Simulation summary

1. YLuO3 (Pnma): HISS theoretical minimum direct band gap 7.001 eV
2. AgAuAl₂S₄ (I4̄): DFT-HSE06 (remark: doubtful: the cell and its end members may not have kept one structure) enthalpy of mixing ΔH_mix from the I4̄2d end members AgAlS₂ and AuAlS₂ -0.393 meV atom⁻¹
3. SrAlO₃ (Pm3̄m): DFT-HSE06 N(E) within ~0.2 eV of EF 0.448 states/eV per atom
4. ScVB₄ (Immm): DFT-PBEsol N(E) within ~0.2 eV of EF 0.173 states/eV per atom, modulus of rigidity (Hill average) 250.0 GPa, VRH-averaged elastic modulus E 558.7 GPa, free-carrier plasma energy averaged over all directions 2.942 eV, directionally averaged resistivity–mean free path product 27.51 10⁻¹⁶ Ω m², Poisson's ratio (Voigt–Reuss–Hill average) 0.117
5. CaPbHfZrO₆ (Cm): DFT-r2SCAN theoretical energy band gap 3.77 eV
6. Ba2CaSnTe4 (P2/m), on the lattice of Sr2CaSnTe4: HLE17 theoretical energy band gap 1.89 eV
7. HfTiRu₂ (Fm3̄m), +1.2% (001) biaxial strain: DFT-HSE06 (remark: doubtful) mean magnitude of the group velocity on the Fermi surface 5.001 10⁵ m/s
8. Ga3P2As (Pmm2): DFT-r2SCAN theoretical energy band gap 1.63 eV
9. PbSnS₂ (R3̄m): DFT-r2SCAN (remark: doubtful: the gap is so narrow that the bands may be crossed or inverted) theoretical energy band gap 0.08 eV; vs measured: PbSnS2 (Pnma): optical gap 1.05 eV
10. In2GaAl2Sb5 (Imm2): r2SCAN+SOC E_f -0.24 eV atom⁻¹
11. HgTe (P4₂/mnm): DFT-PBEsol (remark: without LO-TO splitting) maximum zone-center phonon frequency (no LO-TO splitting) 140 cm⁻¹; vs measured: HgTe (zinc blende, F-43m): highest zone-centre phonon 116 cm⁻¹ (film, 1.5 K, resonant Raman scattering)
12. Ca₂LaBiO₆ (R3̄): HISS (remark: doubtful) hole effective mass (harmonic mean over directions) 1.221 m0
13. K₂MnCl₄Br₂ (I4/mmm): MACE-MPA-0 (machine-learned potential) (remark: without LO-TO splitting) maximum zone-center phonon frequency (no LO-TO splitting) 324 cm⁻¹
14. Nb4Mo3Pt (Pmmm): DFT-HSE06 average volume per atom 16.5 Å³/atom
15. LuInO3 (P21/m): DFT-r2SCAN average volume per atom 15.1 Å³/atom
16. SnGeSi (P3m1), -1% (0001) biaxial strain: DFT-PBEsol N(E) within ~0.2 eV of EF 0.054 states/eV per atom, elastic strain energy 2.327 meV atom⁻¹, avg. in-plane stress (+ = tension) -1.465 GPa
17. AgAuAl2O4 (P-6m2): DFT-r2SCAN E_f -2.18 eV atom⁻¹
18. MgCd₂Zn₃Te₆ (P3m1): PBEsol+D3(BJ) E_f -0.25 eV atom⁻¹
19. B1 ZnO: DFT-PBEsol theoretical minimum direct band gap 2.323 eV; vs measured: ZnO (P63mc): band gap 3.37 eV (300 K)
20. Ca₂GeO₄ (Pbam): SevenNet-0 (machine-learned potential) lowest ω_opt(Γ) (< 0 if imaginary) -44.53 cm⁻¹
21. Li₆SbAs (P4/nmm), (2,2) superlattice: rMS-RPBEl average volume per atom 16.4 Å³/atom
22. Sn₂Ge₃ (C2/m): optB86b-vdW (remark: doubtful: it includes the strain energy of another functional's geometry) E_f 0.04 eV atom⁻¹
23. stannite Cu2MnSnS4 (I-42m), +0.5% biaxial strain in the (110) plane: DFT-r2SCAN length of lattice vector a 5.488 angstrom, unit cell dimension c 10.86 angstrom, crystallographic density Dx 4.358 g/cc, avg. NN distance rNN 2.338 angstrom, shortest Cu–X distance (X in the first shell) 2.308 angstrom, distance from copper to the furthest atom in its first coordination sphere 2.310 angstrom; vs measured: unstrained Cu2MnSnS4 (tetragonal, I-42m): a = 5.506 Å, density 4.38 g/cm³
24. Ir₅RhSi₄ (C2/m): DFT-PBEsol N(E) within ~0.4 eV of EF 0.224 states/eV per atom, modulus of rigidity (Hill average) 111.8 GPa, VRH-averaged elastic modulus E 293.2 GPa, highest phonon frequency at q = 0 for the cell used in the calculation 465.3 cm⁻¹, enthalpy of mixing ΔH_mix from the P3̄m1 end members Ir₃Si₂ and Rh₃Si₂ -5.051 meV atom⁻¹, Poisson's ratio (Voigt–Reuss–Hill average) 0.312